Cu2FeF6 [P21/c] by r2SCAN+U => computed band gap 0.62 eV
ordered Hf$_{0.75}$Ti$_{0.25}$C [Pm-3m, #221] by DFT (r2SCAN) => shear modulus 191 GPa, Young's modulus 456 GPa
WSi [Pm-3m, #221] by DFT (r2SCAN) => volume 14.0 Å³ per atom
Ca$_{2}$NiCoN$_{2}$ [P4$_{2}$/mnm, #136] by DFT (r2SCAN) => volume 14.7 Å³ per atom
Ti3W5Co2 [P4/mmm] by DFT (r2SCAN) (remark: the magnetic order is undecided) => largest atomic moment 1.41 μB, magnetisation 0.00 T, size of the spin polarisation at Fermi level 0.00 %, lead of parallel spins over the best other order -1 meV per magnetic atom
Lu$_{3}$CuO$_{5}$ [Pm, #6] by DFT (r2SCAN) => density 8.62 g/cm³, energy above competing phases 90 meV/atom, cohesive energy 6.67 eV/atom
Li$_{2}$PtTeSe$_{5}$ [P2$_{1}$/c, #14], no spin by DFT (r2SCAN) => density 6.20 g/cm³, cohesive energy 3.25 eV/atom
YScTe$_{3}$ [C2/c, #15] by r2SCAN+rVV10 => density 5.34 g/cm³, energy above competing phases 6 meV/atom, cohesive energy 4.77 eV/atom
BaNiTeO$_{6}$ [P312, #149] by r2SCAN+U => shear modulus 48 GPa, Young's modulus 124 GPa
V$_{3}$Mn$_{6}$C [I4/mmm, #139] by DFT (r2SCAN) => shear modulus 84 GPa, Young's modulus 202 GPa
LiBe4P3 [Cmcm] by DFT (r2SCAN) => shear modulus 48 GPa, Young's modulus 121 GPa
1T-cobalt disulfide by r2SCAN+rVV10 => formation energy -0.37 eV per atom [observed: CoS2 (Pa-3): formation enthalpy = -153.1 kJ/mol (298 K)]
CaFe2O4-type magnesium aluminate by DD-r2SCANH => computed band gap 9.18 eV
SrNb2O5 [P2/m] by r2SCAN+rVV10 => net magnetic moment 0.00 μB per atom
Co2NdGe2 [No. 139] by DFT (r2SCAN) (remark: 4f moments left out) => net magnetic moment 0.00 μB per atom
RuCrO4 [No. 109] by r2SCAN+U => bulk modulus 223 GPa
Cu$_{3}$TaO$_{4}$ [C2/c, #15] by DFT (r2SCAN) => volume 13.0 Å³ per atom
KPdSb2 [R3m] by r2SCAN+rVV10 => formation energy -0.45 eV per atom
MnRh$_{3}$Sb$_{4}$ [P2$_{1}$/c, #14] by r2SCAN+rVV10 => computed band gap 0.00 eV
ε-diiron nitride by DFT (r2SCAN) (remark: the magnetic order is undecided) => lead of parallel spins over the best other order -15 meV per magnetic atom
In$_{2}$NbO$_{3}$ [P-1, #2] by DFT (r2SCAN) => net magnetic moment 0.00 μB per atom
Mn2AlO2F3 [Cc] by r2SCAN+U => density 4.30 g/cm³, energy above competing phases 109 meV/atom
Zn2BeTe3 [P31] by hybrid DFT (HSE06) => computed band gap 2.83 eV
Ti4RuGe [P21/m] by DFT (r2SCAN) => volume 15.4 Å³ per atom
ScCoAsTe [P3m1, #156] by DFT (r2SCAN) => net magnetic moment 0.00 μB per atom
SrTiTeO5 [Pc] by DFT (r2SCAN) => computed least direct gap 2.15 eV
T-La2CuO4 [I4/mmm] by r2SCAN+U => density 7.12 g/cm³, energy above competing phases 28 meV/atom [observed: La2CuO4 (Cmce): density = 7.03 g/cm³ (single crystal, annealed in N2)]
MnFePd2 [P4/mmm], (103) surface by DFT (r2SCAN) => work function 4.46 eV
Sc$_{3}$Co$_{2}$Pd$_{4}$Sn$_{3}$ [I4/mmm, #139] by DFT (r2SCAN) => density 8.56 g/cm³, energy above competing phases 16 meV/atom, cohesive energy 4.70 eV/atom, states at Fermi level 0.40 per eV per atom
HfV$_{2}$Co [P4mm, #99] by DFT (r2SCAN) (remark: the magnetic order is undecided) => largest atomic moment 1.45 μB, magnetisation 0.08 T, size of the spin polarisation at Fermi level 24 %, lead of parallel spins over the best other order -3 meV per magnetic atom
NiSi$_{2}$O$_{5}$ [Pbcn, #60] by r2SCAN+U => net magnetic moment 0.00 μB per atom
SmPtGeBr7 [P-1] by r2SCAN+rVV10 => volume 32.0 Å³ per atom